DFT results

Compound, Space group, Method, Mean atomic volume [Å³/atom], experiment
RbAu, Pm-3m, r2SCAN+rVV10, 32.7, volume = 34.64 Å³/atom (diffraction)
AlKO8Si3, P-1, r2SCAN0, 13.8, -
As2Na5Rb, P-3m1, r2SCAN+rVV10, 27.0, -
Ni2ScSn2V, P-4m2, r2SCAN, 17.5, -
As3NbRh3Ti2, Imm2, r2SCAN, 17.1, -
BrIV, Pnma, r2SCAN, 28.8, -
scheelite-type BaWO4, I41/a, r2SCAN, 16.8, -
Ba2Fe6O11, R3, r2SCAN+U, 14.3, Ba2Fe6O11 (Pnnm): volume = 13.97 Å³/atom (diffraction)